DFT results

Calculations on Y4Mg3Sn (Im-3m) (spin-orbit: if heavy) with the Boltzmann equation for a metal (on r2SCAN's electron-phonon coupling, with PBEsol's spin-orbit correction) yield a resistivity due to phonon scattering at 300 K, calculated with the r2SCAN functional and any correction for spin-orbit interaction of 30.01 μΩ cm, a ρph(300 K) along the best-conducting direction (r2SCAN, SOC-corrected where applicable) of 30.01 μΩ cm, a maximum-to-minimum directional resistivity ratio from r2SCAN with any spin-orbit coupling correction of 1.00, a r2SCAN electron mean free path at 300 K, including any spin-orbit correction of 6.0 nm, a Drude momentum relaxation time of electrons at 300 K in r2SCAN, with any spin-orbit coupling correction included of 13.4 fs and a r2SCAN resistivity of a square wire of width 8 nm at 300 K, including any spin-orbit correction of 50.1 μΩ cm.
With Meep, on r2SCAN+rVV10, we obtain for TmAsSe (#129) (gap: HSE06, wavelength: 248, period: 100, width: 30, height: 225) a wire-grid polarizer extinction ratio at 248 nm of 60.1 dB and a WGP transmittance at 248 nm of 27 %.
With r2SCAN+rVV10, we obtain for SrAl2O4 (C2) an E_form of -3.36 eV per atom. Experiment gives SrAl2O4 (P21) a formation enthalpy of -3.442 eV/atom (298 K, Barin's thermochemical tables).
Calculations on Sn₂BeMgP₄ (#82) with r2SCAN+rVV10 yield a magnetic moment of 0.00 μB per atom.
Calculations on Zn₂Ca₃Ge₃ (#63) with DFT (r2SCAN) yield a B0 of 58 GPa.
Calculations on SnBeAg₂S₄ (#121) with G0W0 from r2SCAN yield a G₀W₀ valence-band complexity factor of 2.2, a G0W0 hole effective mass along the lightest direction of 0.70 m_e, a one-shot GW effective mass of holes in the heaviest direction of 0.92 m_e, an assured G₀W₀ valence-band complexity factor of 2.1 and an assured G0W0 hole DOS effective mass of 1.35 m_e.
Calculations on Lu2GeO5 (C2/c) with an optimally tuned hybrid with spin-orbit coupling yield a calculated band gap of 6.65 eV.
With DFT (r2SCAN), we obtain for antiperovskite AuCa₃N a magnetic moment of 0.00 μB per atom.
Calculations on RhMo₅V₆ (#71) with DFT (r2SCAN) yield a r2SCAN resistivity of a square wire of width 8 nm at 300 K, including any spin-orbit correction of 20.0 μΩ cm, a Drude momentum relaxation time of electrons at 300 K in r2SCAN, with any spin-orbit coupling correction included of 14.9 fs, an electrical resistivity due to phonon scattering at 77 K in the Ziman approximation, using r2SCAN with any correction for spin-orbit interaction of 1.00 μΩ cm, a bare plasma frequency from the r2SCAN functional, after any correction for spin-orbit effects of 5.53 eV, a phonon-limited TCR at 300 K (r2SCAN, including any SOC correction) of 0.394 % per K and a maximum-to-minimum directional resistivity ratio of 1.19.
With HSE06 with spin-orbit coupling where it matters, over all directions, we obtain for In₂BaTe₄ (#66) an electron effective mass m* of 0.31 m_e.
With DFT (r2SCAN), we obtain for ReMoV₂ (#225) a volume per atom of 14.0 Å^3/atom.
With DFT (PBEsol), we obtain for the (0001) facet of In₃MgSc₅ (#193) a surface energy σ of 1.34 J/m2.